First-principles data

orthorhombic strontium zincate (Pnma); GLLB-SC; calculated GLLB-SC band gap 4.39 eV [experimental value: SrZnO2 (Pnma): band gap = 3.95 eV (nanostructure, optical absorption edge)]
tetragonal Zn3BeAl8O16 (P-4m2); GLLB-SC; calculated GLLB-SC band gap 7.31 eV
defect chalcopyrite zinc indium selenide; GLLB-SC; calculated GLLB-SC band gap 2.02 eV [experimental value: band gap = 1.82 eV (defect chalcopyrite, 298 K)]